Formula; Symmetry; Case; Theory; Remark; Result; experiment
In2Si2O7; C2/m; -; PBE+D3(BJ); -; calculated lowest direct bandgap 2.578 eV; -
SrCaZr2O6; P4/mmm; -; DFT-PBE; -; mean atomic volume 14.3 Å³/atom; -
GaCrP; P-62m; +1.6% [1-100] uniaxial strain, lateral dimensions fixed; DFT-PBE; -; "density of states within about 0.2 eV of the Fermi energy 0.710 states/eV per atom; spin polarisation near the Fermi level -1.42 %; maximum spin magnetic moment on a single atom 1.118 μB"; -
HfSn2SSe5; -; two-dimensional structure, uniaxially strained by +1% along a shortest lattice vector; DFT-PBE; doubtful; ionization potential (IP) 6.02 eV; -
A15 V3Pt; Pm-3n; -; DFT-PBE; -; E_f -0.44 eV per atom; -
CsNaGeAs2; Ima2; -; DFT-PBE; -; effective mass of electrons 0.19 m_0; -
MoCrSb4; P2; -2% isotropic strain within the (010) plane; DFT-PBE; -; calculated band gap 0.00 eV; -
In4O4SeS; P-6m2; +1% biaxial strain in (0001), no Poisson relaxation; AM05; -; calculated band gap 0.00 eV; -
TiO2; Pbcn; lattice fixed to that of GeO2; rigid-ion Morse (force field); -; bulk modulus 356 GPa; unstrained TiO2 (Pbcn): bulk modulus = 206 GPa (quasi-hydrostatic compression in a laser-heated diamond anvil cell)
ordered Si0.5Ge2.5N4; R-3m; -; SevenNet-l3i5 (machine-learned potential); -; E_f -0.14 eV per atom; -
GeSi8C3; Cm; +2% uniaxial strain along [001]; GFN1-xTB (tight binding); -; mean atomic volume 17.4 Å³/atom; -
Sr2HfPbO6; P4/mmm; -; DFT-PBEsol; -; effective mass of electrons 0.22 m_0; -
B2 FeCo; Pm-3m; -; DFT (LDA); -; E_f 0.02 eV per atom; -
Zr3HfO8; Amm2; -; DFT (LDA); -; effective mass of electrons 0.74 m_0; -
Hf2TiMoSi4; Pmmm; P = 16 GPa; DFT-r2SCAN; -; "longest center-to-vertex distance in the Mo coordination polyhedron 2.811 Å; (V − V0)/V0 -9.165 %"; -
Sc4O3S3; P2/m; -; DFT-r2SCAN; -; calculated lowest direct bandgap 0.476 eV; -
GaN; -; +2.4% isotropic strain within the (10-10) plane; DFT (LDA); without LO-TO splitting; highest phonon wavenumber at q = 0 (without LO–TO splitting) 680 cm-1; unstrained GaN (P63mc): highest zone-centre phonon = 692 cm⁻¹ (300 K, inelastic x-ray scattering)
antifluorite Na2S; Fm-3m; +1.6% biaxial strain in the (001) plane; RPBE; without LO-TO splitting; highest phonon wavenumber at q = 0 (without LO–TO splitting) 193 cm-1; -
ordered GeS0.5Se0.5; Pmn21; -; DFT (LDA); -; calculated band gap 0.73 eV; GeS0.5Se0.5 (alloy, Pnma): band gap = 1.38 eV (polarised absorption and photoreflectance)
CoPt2Cu; P-6m2; -; DFT-PBE; -; net magnetic moment μ 0.58 μB/atom; -
GaBAs2; R3m; at 3 GPa; DFT-PBE; -; mean atomic volume 18.2 Å³/atom; -
HfWN2; P-6m2; +2.4% biaxial strain in (0001), no Poisson relaxation; SevenNet-0 (machine-learned potential); -; "strain energy per atom 16.78 meV/atom; direction-averaged in-plane stress σip (positive for tension) 9.326 GPa"; -
InBN2; R3m; -; DFT-PBE; -; effective mass of electrons 0.12 m_0; -
Ba3ZrTi2O9; P4/mmm; +4.5% shear strain between [100] and [001]; DFT-PBEsol; -; effective mass of electrons 0.63 m_0; -